Compound	Symmetry	System	Theory	Remark	Computed band gap [eV]	observed
tetragonal intermetallic CdZrBi	P4/nmm	-	vdW-DF-cx	-	0.00	-
orthorhombic MgHg2S3 (magnesium mercury sulfide)	Cmc21	(100)-oriented surface, 6.1 Å slab	hybrid DFT (HSE06)	-	2.99	-
(10-10)-oriented trigonal intermetallic V2Mo3Cr4 surface	P-3m1	14.5 Å slab	HSEsol	-	0.00	-
ZrAgAl	-	(100) film, about 11 Å thick, with Cu for the outermost Ag	hybrid DFT (HSE06)	-	0.00	-
Zr2O (zirconium oxide)	-	(010) slab, ca. 8 Å thick	hybrid DFT (HSE06)	-	0.00	-
(101)-oriented tetragonal intermetallic Zr2Ta2Rh surface	I4/mmm	6.5 Å slab	r2SCAN+D3(BJ)	-	0.00	-
Sc2Te3	Fddd	(001) surface, 18.2 Å film	TASK	-	1.00	-
(100)-oriented orthorhombic intermetallic TaIr5 surface	Cmmm	5.8 Å slab	HSE12s	-	0.00	-
(001)-oriented CaGeO3 perovskite surface	Pnma	10.5 Å slab	HISS	-	4.10	-
tetragonal CdS (cadmium sulfide)	P42/mnm	-	optB88-vdW	-	1.14	CdS (P63mc): band gap 2.5 eV
(100)-oriented tetragonal intermetallic RhCu2In surface	I-4m2	5.8 Å slab	r2SCAN+SOC	-	0.00	-
(110)-oriented tetragonal intermetallic Pd5Ag4Zn surface	P4/mmm	4.0 Å slab	rev-vdW-DF2	-	0.00	-
tetragonal Sr2Sb (strontium antimonide)	I4/mmm	(100)-oriented surface, 9.9 Å slab	DFT-PBEsol	-	0.00	-
Ti6NbVCo8	I4/mmm	-	v2-sregTM	-	0.00	-
orthorhombic intermetallic NiTi	Pnma	-	v2-sregTM	-	0.00	NiTi (austenite, Pm-3m): band gap 0 eV (metallic, no gap)
monoclinic CdHgZnS3 (cadmium mercury zinc sulfide)	P21	(100)-oriented surface, 18.1 Å slab	DFT (r2SCAN)	-	1.57	-
tetragonal Cs5AgBr4 (cesium silver bromide)	I4/mmm	(110)-oriented surface, 10.8 Å slab	hybrid DFT (HSE06)	-	2.31	-
CrNi5Zn4	P4/mmm	-	DFT-PBEsol	-	0.00	-
tetragonal UMn4P2 (uranium manganese phosphide)	P42/mnm	(001)-oriented surface, 7.1 Å slab	PBEsol+SOC	doubtful	0.00	-
orthorhombic HfSi3O8	Immm	-	DFT (r2SCAN)	-	4.28	-
(010)-oriented monoclinic Ga3PAs2 surface	Cc	5.9 Å slab	hybrid DFT (HSE06)	-	0.88	-
hexagonal Fe6InGaB (iron indium gallium boride)	P-6	-	hybrid DFT (HSE06)	-	0.00	-
(010)-oriented orthorhombic intermetallic La5CoAu2 surface	Pbam	6.2 Å slab	hybrid DFT (HSE06)	-	0.00	-
monoclinic Ca2Ni3O8 (calcium nickel oxide)	C2/m	(110)-oriented surface, 5.0 Å slab	DFT (LDA)	doubtful: the gap is so narrow that the bands may be crossed or inverted	0.08	-
Ba2AuSb (barium gold antimonide)	-	(110) slab, thickness: approx. 12 Å, indexing: ordered cell, substitution: P for outermost Sb	hybrid DFT (HSE06)	-	0.89	-
orthorhombic intermetallic Ta3W2Mo2	Fmmm	-	HISS	-	0.00	-
Ge2Si	P21	-	HLE17	-	0.86	-
(100)-oriented orthorhombic ordered FrBr0.8I0.2 surface	Immm	5.2 Å slab	HSEsol	-	4.41	-
TaMo	C2/m	(100) surface, 7.9 Å film	hybrid DFT (HSE06)	-	0.00	-
EuI2	Pbca	(010) surface, 14.8 Å film	HSEsol	-	3.26	-
TaNb2Mo3	Amm2	(010) surface, 6.4 Å film	DFT-PBEsol	-	0.00	-
(100)-oriented monoclinic intermetallic Mg3La2Pd2 surface	C2/m	14.4 Å slab	r2SCAN+SOC	-	0.00	-